Computed values

zinc blende InP, +1.5% equibiaxial strain in (111)
functional: PBEsol+D3(BJ)
V/N: 25 A^3/atom
experimental value: unstrained InP (F-43m): volume 25.03 Å³/atom (diffraction)

breithauptite (NiSb) (space group P6_3/mmc, #194), at a pressure of 15 GPa
functional: LDA
V/N: 15 A^3/atom
experimental value: NiSb (P63/mmc) at ambient pressure: volume 17.22 Å³/atom (diffraction)

ordered Zn0.75Cd0.25Te (space group P-43m, #215)
functional: PET-OMAD-S (machine-learned potential)
V/N: 30 A^3/atom

Li2CaGeO4 (space group I-42m, #121), +4.5% equibiaxial strain in (001)
functional: PBE
V/N: 12 A^3/atom
experimental value: unstrained Li2CaGeO4 (I-42m): volume 10.89 Å³/atom (diffraction)